Computed values

| formula | symmetry | system | expt. | theory | remark | result |
|---|---|---|---|---|---|---|
| orthorhombic FeMnNi2 | Imm2, orthorhombic | ε_biax = -0.5% in the (100) plane | - | GGA-PBEsol | - | magnetization M 0.00 μ_B/atom |
| monoclinic MoTa6 | C2/m, monoclinic | +1% [010] uniaxial strain | - | GGA-PBEsol | - | cell volume per atom 17.3 Å^3/atom |
| orthorhombic Al2GaN6Sc3 | Amm2, orthorhombic | - | - | GGA-PBEsol | - | orientationally averaged effective hole mass (harmonic average) 0.408 m₀ |
| molybdenum(IV) sulfide | - | 2D sheet | - | BLYP | without LO-TO splitting | highest Γ-point phonon frequency 434 cm^-1 |
| monoclinic CrMnO4Zn | C2/c, monoclinic | - | - | PBE+U | - | heat of formation -2.12 eV atom⁻¹ |
| orthorhombic AlGaTi2 | Pmmm, orthorhombic | ε_biax = -2% in the (001) plane | - | GGA-PBE | - | density of states N(E) averaged over approximately EF ± 0.2 eV 0.821 states/eV per atom; strain energy per atom 9.654 meV/atom; average of the two in-plane principal stresses (tension taken as positive) -4.175 GPa |
| tetragonal BrClF2Pb2 | P4mm, tetragonal | - | - | PET-MAD-S 1.6 (machine-learned potential) | without LO-TO splitting | highest Γ-point phonon frequency 280 cm^-1 |
| W2GeSi3 | I41md | +2% uniaxial strain along [001] | - | LDA | - | cell volume per atom 13.8 Å^3/atom |
| W4SSe7 | P3m1 | - | - | rev-vdW-DF2 | - | heat of formation -0.60 eV atom⁻¹ |
| monoclinic CrHfTa2W2 | C2/m, monoclinic | - | - | PET-OMat-S (machine-learned potential) | - | Voigt–Reuss–Hill shear modulus 69.48 GPa; E_Hill 187.2 GPa |
| α-tin(II) oxide | - | - | a = 3.79, c = 4.83 Å (romarchite), density = 6.446 g/cm³ (tetragonal, 273 K) | rev-vdW-DF2 | - | a-axis lattice constant 3.846 Å; unit cell dimension c 4.845 Å; theoretical density 6.244 g/cc; mean nearest-neighbour distance 2.246 Å |
| TaNb2N3 | Amm2 | +3% uniaxial strain along [010] | - | GGA-PBEsol | - | cell volume per atom 10.8 Å^3/atom |
| hexagonal Cu2La | P6/mmm, hexagonal | - | volume = 20.81 Å³/atom (diffraction) | PW91 | - | cell volume per atom 21.0 Å^3/atom |
| tetragonal Fe2Sb | P4/nmm, tetragonal | - | - | rVV10 | not the ground state | cell volume per atom 15.6 Å^3/atom |
| tetragonal AgNi | P4/mmm, tetragonal | - | - | r²SCAN | - | computed electronic band gap 0.00 eV |
| cubic CaHfO6SrZr | F-43m, cubic | - | - | GGA-PBE | doubtful: it includes the strain energy of another functional's geometry | heat of formation -3.27 eV atom⁻¹ |
| trigonal HfSSe3W | P3m1, trigonal | - | - | rev-vdW-DF2 | - | heat of formation -0.91 eV atom⁻¹ |
| monoclinic MoS2Se2W | Cm, monoclinic | +0.8% [010] uniaxial strain | - | PBE+D3(BJ) | - | cell volume per atom 18.7 Å^3/atom |
| hexagonal AlInO3 | P63/mmc, hexagonal | at 6 GPa | - | GGA-PBE | without LO-TO splitting | highest Γ-point phonon frequency 773 cm^-1 |
| strontium acetylide-I | - | +2% [001] uniaxial strain | - | HSE06@PBE | - | computed direct band gap 3.725 eV |
| trigonal CHf4NSn2 | P-3m1, trigonal | - | - | WC | - | heat of formation -1.07 eV atom⁻¹ |
| orthorhombic H4Li3Na | Pmmm, orthorhombic | ε_biax = -0.75% in the (100) plane | - | GGA-PBE | - | lowest zone-center optical phonon frequency (negative if imaginary) 154.6 cm^-1; orientationally averaged electronic relative permittivity εr,∞ 3.838; zero-frequency electronic refractive index (directional average) 1.959 |
| cubic CdMg3O4 | Pm-3m, cubic | ε_biax = +1% in the (110) plane | - | rev-vdW-DF2 | - | strain energy per atom 1.876 meV/atom; average of the two in-plane principal stresses (tension taken as positive) 2.987 GPa |
| monoclinic barium bismuth oxide | C2/m, monoclinic | ε_biax = +1% in the (100) plane | unstrained BaBiO3 (C2/m): volume = 16.42 Å³/atom (diffraction) | GGA-PBE | - | cell volume per atom 17.3 Å^3/atom |